[HSE] K2Mg(CO3)2 (R-3m): atomic volume = 12.3 Å3/atom
[r²SCAN] Sr(N₃)₂ (I4/mcm): atomic volume = 15.2 Å3/atom
[HSE] tetragonal Lu₂Ge₂O₇: atomic volume = 12.7 Å3/atom; vs experiment: volume 12.57 Å³/atom (diffraction)
[r²SCAN] InNbF₆ (R3̄): atomic volume = 16.2 Å3/atom
[GGA-PBE] Be₆Si₃N₈ (P4̄m2): atomic volume = 9.5 Å3/atom
[r2SCAN+rVV10] Cs₂ReI₆ (Fm3̄m): atomic volume = 41.1 Å3/atom
[r²SCAN] Cu₄Au₃ (R3̄m): atomic volume = 14.6 Å3/atom
[r2SCAN+U] NaFeO₂ (C222₁): atomic volume = 16.1 Å3/atom; vs experiment: NaFeO2 (Pna21): volume 13.60 Å³/atom (diffraction)